DFT-PBE predicts that an In2AlSb3(100) slab (space group I-4m2) (film 6.9 angstroms in thickness) has an ionization potential of 4.67 eV.

PBE+D3(BJ) predicts that a hexagonal cadmium monosulfide(10-10) slab (film 14.6 angstroms in thickness) has an ionization potential of 5.96 eV. When CdS (P63mc) is measured, the ionisation energy is 7.26 eV (photoemission).

DFT-r2SCAN predicts that the (0001) surface of lonsdaleite (C) (space group P63/mmc) (6.2 Å film, hydrogen-capped) has an ionization potential of 3.56 eV.

DFT (LDA) predicts that the (100) surface of stishovite (SiO2) (space group P42/mnm) (10.6 Å film) has an ionization potential of 9.06 eV. In experiments on SiO2 (amorphous), the ionisation energy is 9.4 eV.

DFT-PBE predicts that the (110) surface of SnSeS (space group Imma) (13.3 Å film) has an ionization potential of 5.78 eV.

DFT-PBE gives a zinc telluride(110) slab (space group F-43m) (film 10.9 angstroms in thickness) an ionization potential of 5.19 eV. Experiment gives it an ionisation energy of 5.76 eV ((110) face).

DFT-PBE gives the (100) surface of Ge2Si (space group C2/m) (6.0 Å film, hydrogen-capped) an ionization potential of 4.62 eV.

PBE+D3 gives the (11-20) surface of K4ZnP2 (space group R-3m) (5.7 Å film) an ionization potential of 2.11 eV.

DFT (LDA) predicts that the (11-20) surface of CdZn4Te5 (space group R3m) (4.3 Å film) has an ionization potential of 5.53 eV.

PBE0@PBE gives a 2D sheet of SnGeBi4Te8 (space group C2/m) (1-layer) an ionization potential of 5.46 eV.

rVV10 predicts that a sheet of Mo2Te3S (space group Cm) (1 layer) (remark: doubtful) has an ionization potential of 4.83 eV.

DFT-PBE predicts that a rock-salt yttrium(III) nitride(001) slab (space group Fm-3m) (film 7.4 angstroms in thickness) has an ionization potential of 3.17 eV.